Task: estimate the PBEsol+DMFT result for CV2 [P-3m1].
Answer: largest lasting moment of a d shell in the paramagnet 0.104 μB and largest instantaneous moment of a d shell 1.770 μB

Q: What does optB88-vdW give for Pd substituting for Si in Hf2Si [I4/mcm] (25% Pd)?
A: The density of states within about 0.4 eV of the Fermi level is 0.713 states/eV per atom.

Q: What does DFT (r2SCAN) give for SrN [C2/m]?
A: The energy of formation is -0.7 eV/atom.

Q: What does HISS give for the (100) surface of SmRh2Ge2 [I4/mmm] (4.1 Å film)?
A: The theoretical band gap is 0.0 eV.

Task: estimate the r2SCAN+rVV10 result for B incorporated on the Ga sublattice in cubic gallium nitride (1 out of 16).
Answer: substitution energy 0.4 eV

Task: estimate the MACE-MPA-0 (machine-learned potential) result for Hf incorporated on the Eu sublattice in europium nickel silicide EuNiSi2 [Cmcm] (1 out of 8) (remark: not the ground state).
Answer: substitution energy 0.3 eV

Task: estimate the SevenNet-0 (machine-learned potential) result for the barium strontium tin oxide BaSr3Sn2O8 [Amm2].
Answer: highest zone-centre vibration of the computed cell 724.0 cm⁻¹

Q: What does DFT (r2SCAN) give for Re incorporated on the Sn sublattice in L12 Pt3Sn [Pm-3m] (1 out of 8) (remark: doubtful)?
A: The net spin moment of the cell is 2.393 μB.

Q: What does DFT (r2SCAN) give for Zn4Se5O3 [P-43m]?
A: The density of states within about 0.4 eV of the Fermi level is 0.951 states/eV per atom.

Q: What does hybrid DFT (HSE06) give for the (1 0 1) facet of intermetallic CaIr2Zn4 [I4/mmm] (d_slab = 8.2 Å)?
A: The density of states within about 0.2 eV of the Fermi level is 0.366 states/eV per atom.

Task: estimate the DFT (r2SCAN) result for the (0 0 1) facet of intermetallic Ti2Sn [I4/mmm] (d_slab = 4.5 Å).
Answer: work function 3.3 eV

Task: estimate the MACE-MPA-0 (machine-learned potential) result for La2FeGe4 [Amm2].
Answer: energy of formation -0.6 eV/atom

Task: estimate the hybrid DFT (HSE06) result for the neutral Tl vacancy in sodium thallium indium sulfide Na2TlInS4 [P2/m] (32-atom supercell).
Answer: theoretical widest gap near the Fermi level 1.159 eV, theoretical gap between filled and empty levels 0.000 eV, net spin moment of the cell 3 μB and largest spin moment on one atom 0.383 μB

Q: What does DFT (r2SCAN) give for the neutral Zn vacancy in intermetallic BaZnGa [P6_3/mmc] (24-atom simulation cell, with respect to the elemental phases)?
A: The defect formation energy is 0.9 eV.

Task: estimate the DFT (r2SCAN) result for B incorporated on the P sublattice (site 4 of 4) in β-zinc diphosphide [P2_1/c] (1 out of 16) (remark: doubtful: the moment doesn't fit the electron count, so bands are partly filled on this k-mesh).
Answer: theoretical widest gap near the Fermi level 0.705 eV and theoretical gap between filled and empty levels 0.000 eV
In the lab, undoped ZnP2 (beta, monoclinic, P21/c) shows a band gap of 1.6 eV (exciton optical spectroscopy).

Q: What does DFT (r2SCAN) give for the (1 0 0) facet of calcium cobalt phosphide CaCo2P2 [P4/nmm] (d_slab = 15.4 Å)?
A: The density of states within about 0.2 eV of the Fermi level is 0.580 states/eV per atom.